DFT results

Q: What does PBEsol give for Pb$_{2}$SSe (R$\bar{3}$m)?
A: The transverse speed of sound in a polycrystal is 1.975 km/s and the elastic Debye temperature is 217.9 K.

Task: estimate the GFN1-xTB (tight binding) result for B$_{6}$N$_{5}$P (Cm).
Answer: transverse speed of sound in a polycrystal 9.024 km/s and elastic Debye temperature 1554 K

Task: estimate the PBE result for Si (Ia-3).
Answer: transverse speed of sound in a polycrystal 5.115 km/s and elastic Debye temperature 635.8 K
When it is measured, the Debye temperature is 517 K (polycrystal, calorimetric, low-temperature heat capacity). When Si (cubic, Fd-3m) is measured, the transverse speed of sound is 5.3 km/s.

Q: What does PET-MAD-S 1.6 (machine-learned potential) give for NaLiGa$_{2}$Te$_{4}$ (P$\bar{4}$2$_{1}$m) (remark: doubtful: it relaxed to a cell whose proportions differ from the given one's by over 8%)?
A: The transverse speed of sound in a polycrystal is 1.240 km/s and the elastic Debye temperature is 130.8 K.